DFT results

compound & space group & case & observed & functional & remark & result \\
\hline
Nb2MnFe & P4/mmm & - & - & DFT (PBE) & - & wavenumber of the lowest-lying optical phonon at the Brillouin zone centre (negative if imaginary) 122.8 1/cm \\
Sn$_2$Ge$_5$Pb & P3m1, no. 156 & - & - & DFT (r2SCAN) & - & density of electronic states g(E) within roughly 0.2 eV on either side of the Fermi level 0.211 states/eV per atom \\
KBiTi$_2$O$_6$ & Pmm2, no. 25 & - & - & DFT (PBE) & doubtful & hole effective mass m$_h$* harmonically averaged over directions 1.430 m_0 \\
Ga3PAsSb & Cm & - & - & HSE06@PBE & - & calculated minimum direct energy gap 1.125 eV \\
In$_3$Ga$_3$As$_4$Sb$_2$ & P3m1, no. 156 & - & - & DFT (PBEsol) & - & E$_f$ -0.15 eV/atom \\
α-Li$_3$N & - & - & volume = 11.36 Å³/atom (diffraction) & DFT-LDA & - & V/N 10.8 Å3/atom \\
HfPd2Te4Se2 & P3m1 & - & - & DFT-LDA & doubtful: it includes the strain energy of another functional's geometry & E$_f$ -0.49 eV/atom \\
Li$_2$MgSb & P6$_3$/mmc, no. 194 & - & - & DFT (PBEsol) & - & wavenumber of the lowest-lying optical phonon at the Brillouin zone centre (negative if imaginary) -127.3 1/cm \\
rock-salt SnAs & Fm-3m & - & Debye temperature = 204 K (single crystal, calorimetric, T^3 term of low-temperature specific heat) & PET-OMat-S (machine-learned potential) & - & speed of sound (longitudinal, polycrystalline) 4.213 km/s; transverse sound velocity v$_t$ of the polycrystalline aggregate 2.418 km/s; Debye temperature from elastic constants 275.9 K \\
Li3V8ZnO16 & P-4m2 & - & - & PBE+U & - & E$_f$ -2.45 eV/atom \\
Cd$_5$ZnS$_5$Se & P3m1, no. 156 & - & - & Stillinger-Weber (force field) & - & C$_{44}$ 37.11 GPa; VRH Poisson's ratio 0.242; speed of sound (longitudinal, polycrystalline) 4.883 km/s; transverse sound velocity v$_t$ of the polycrystalline aggregate 2.849 km/s; Debye temperature from elastic constants 324.3 K \\
ordered In$_{0.5}$Ga$_{0.5}$P$_{0.75}$Sb$_{0.25}$ & Amm2, no. 38 & [100] axis strained uniaxially by -1.6% & - & PBE+D4 & - & V/N 24.6 Å3/atom \\
K$_2$PdCl$_4$ & P4/mmm, no. 123 & +3.6% biaxial (100) strain at constant perpendicular cell length & - & DFT (r2SCAN) & doubtful & hole effective mass m$_h$* harmonically averaged over directions 3.102 m_0 \\
MgLu$_2$TiO$_6$ & P4/mmm, no. 123 & - & - & PW91 & doubtful & hole effective mass m$_h$* harmonically averaged over directions 1.263 m_0 \\
In$_5$AlP$_6$ & P-4m2, no. 115 & - & - & PET-OMAD-S (machine-learned potential) & - & Voigt–Reuss–Hill shear modulus 32.23 GPa; polycrystalline Young's modulus (Hill) 83.37 GPa; C$_{11}$ 117.2 GPa; C$_{12}$ 31.09 GPa; C$_{13}$ 53.50 GPa; C$_{33}$ 94.29 GPa \\
SnSe2 & Ibam & +1% uniaxial strain along [100] & unstrained SnSe2 (P-3m1): volume = 25.74 Å³/atom (diffraction) & r²SCAN+D3(BJ) & - & V/N 32.9 Å3/atom \\